- Fr<sub>2</sub>MoAgCl<sub>6</sub> (Fm-3m): PBEsol largest spin moment on one atom 2.147 μB, Poisson's ratio (Hill average) 0.343, longitudinal speed of sound in a polycrystal 3.058 km/s, transverse speed of sound in a polycrystal 1.496 km/s, elastic Debye temperature 166.4 K
- Cs<sub>3</sub>OI (Pm-3m): HSE06 volume 41.2 Å³/atom
- AuCuGa<sub>2</sub>O<sub>4</sub> (P-6m2): r2SCAN volume 11.5 Å³/atom
- Au<sub>4</sub>BC (P4/mmm): r2SCAN density of states within about 0.2 eV of the Fermi level 0.508 states/eV per atom
- SrPbCdO<sub>2</sub>ICl (Cm): MACE-MPA-0 (machine-learned potential) (remark: without LO-TO splitting) highest zone-center phonon 467 cm-1
- 2H-Ge, uniaxial [1-100] strain of +2%: LDA lowest optical phonon at the zone centre (negative if imaginary) 48.05 cm⁻¹
- BiTaO<sub>4</sub> (I4<sub>1</sub>/amd): PET-OMAD-S (machine-learned potential) volume 15.6 Å³/atom [experimental value: BiTaO4 (Pnna): volume = 13.72 Å³/atom (diffraction)]
- TaW (Cmmm): PET-OMAD-S (machine-learned potential) volume 16.5 Å³/atom